We ran r2SCAN+rVV10 on 2H-tungsten diselenide in P6<sub>3</sub>/mmc and found that its formation energy relative to the convex hull is 0.0 meV atom⁻¹, its cohesive energy (E<sub>coh</sub>) is 5.21 eV atom⁻¹, its density ρ is 9.15 g/cm3 and its formation energy per atom including spin-orbit coupling is -0.590 eV atom⁻¹. As measured, it has a cohesive energy of 5.13 eV per atom (heats of formation), a density of 9.2 g/cm³ and a formation enthalpy of -190 kJ/mol (at 298 K).
We ran hybrid DFT (HSE06) on AgSeS<sub>2</sub>O<sub>8</sub>(10-1) in C2/m (O termination above 2 O, from the bulk band edges) and found that its valence band maximum below the vacuum level is 8.01 eV.
When interstitial S in cinnabar (mercury sulfide) in P3<sub>2</sub>21 is calculated with r2SCAN+rVV10 with HSE06 band edges (remark: further charges may be stable), the no-phonon line energy for electron trapping by the defect in charge state +2 is 1.45 eV and the Franck-Condon shift d<sub>FC</sub> for capture of an electron by a center of charge +2 is 1.04 eV.
When the (11-20) surface of Fe2Si in P-3m1 (ending in Fe2Si over Fe2Si) is calculated with DFT (r2SCAN), the surface energy per unit area is 2.24 J/m2.